DFT results

wolframite-type InVO4 (space group P2/c), at 3 GPa / WC / volume 11 Å³ per atom [measured: InVO4 (Cmcm) at ambient pressure: volume = 13.53 Å³/atom (diffraction)]
RuRhNiAl3 (space group P4mm, No. 99) / SevenNet-l3i5 (machine-learned potential) / volume 13 Å³ per atom
potassium diiodoaurate (KAuI2) (space group C2/m, No. 12) / DFT-r2SCAN / volume 55 Å³ per atom
CsNa2CuO2 (space group I4/mmm, No. 139) / PET-MAD-S 1.6+D3(BJ) (machine-learned potential) / volume 17 Å³ per atom
Mg3CdHgSeTe4 (space group Cm, No. 8) / DFT-r2SCAN / volume 33 Å³ per atom
cobalt trifluoride (CoF3) (space group R-3c, No. 167) / r2SCAN+rVV10 / volume 11 Å³ per atom [measured: volume = 12.09 Å³/atom (diffraction)]
Ga7Sb5As2 (space group R3m, No. 160) / DFT-r2SCAN / volume 27 Å³ per atom
SnSiGe2 (space group Pmm2, No. 25), under 4.5 GPa / DFT (LDA) / volume 23 Å³ per atom
CoAg5 (space group Cmmm, No. 65) / HSEsol (remark: not the ground state) / volume 16 Å³ per atom
PdNiSi (space group P42/mmc) / GAM / volume 14 Å³ per atom
LaRh2ZnIn2 (space group Cccm, No. 66) / DFT-r2SCAN / volume 20 Å³ per atom
Hf2N2S (space group Immm), -1.2% uniaxial strain along [010] / DFT-r2SCAN / volume 16 Å³ per atom
Cd3Zn2STe4 (space group Cm, No. 8), (010) biaxial strain, ε = -3.6% / HISS / volume 29 Å³ per atom
Pd2B (space group C2/m, No. 12) / SevenNet-0 (machine-learned potential) (remark: doubtful: it relaxed to a cell whose proportions differ from the given one's by over 8%) / volume 12 Å³ per atom [measured: Pd2B (Pnnm): volume = 12.47 Å³/atom (diffraction)]
CuGa2AsTe2 (space group I-4m2, No. 119) / DFT-PBEsol / volume 25 Å³ per atom
antifluorite sodium selenide / PET-OMat-S (machine-learned potential) / volume 27 Å³ per atom [measured: volume = 26.31 Å³/atom (diffraction)]
YHfTiIr2 (space group F222, No. 22) / DFT-r2SCAN / volume 20 Å³ per atom
calcium arsenide (Ca3As2) (space group P-3m1, No. 164) / DFT-PBEsol / volume 27 Å³ per atom
LaPtCuGa (space group R3m, No. 160) / vdW-DF-cx / volume 20 Å³ per atom
CaMnSiCO6 (space group R3, No. 146) / DFT-HSE06 / volume 12 Å³ per atom
Na2HgGeSe4 (space group I-42m, No. 121) / DFT-PBEsol / volume 24 Å³ per atom
ZnInGaTe4 (space group I-4, No. 82) / DFT (LDA) / volume 30 Å³ per atom
HfCuNiAl (space group P63mc, No. 186) / DFT-PBEsol / volume 14 Å³ per atom
K3Tl2InI6 (space group Cm) / WC / volume 41 Å³ per atom
Rb2TiCl2Br4 (space group C2/m, No. 12) / DFT-PBEsol / volume 30 Å³ per atom
Cs2InBiI6 (space group R-3, No. 148) / DFT-PBEsol / volume 47 Å³ per atom
Ba2TlTaO6 (space group Fm-3m), -0.8% uniaxial strain along [001] / DFT-r2SCAN / volume 15 Å³ per atom
CdI2Cl (space group C2, No. 5) / DFT-r2SCAN (remark: doubtful: it relaxed to a cell whose proportions differ from the given one's by over 8%) / volume 41 Å³ per atom
ilmenite-type zinc metastannate (space group R-3, No. 148), uniaxially strained by +1.2% along [0001] / optB88-vdW / volume 12 Å³ per atom
AgHg2GaS4 (space group I-42m) / DFT-HSE06 / volume 24 Å³ per atom
TiSi3C4 (space group R3m) / DFT-PBEsol / volume 11 Å³ per atom
Ga2BiSbSe8 (space group Cmmm, No. 65) / MACE-MPA-0 (machine-learned potential) / volume 27 Å³ per atom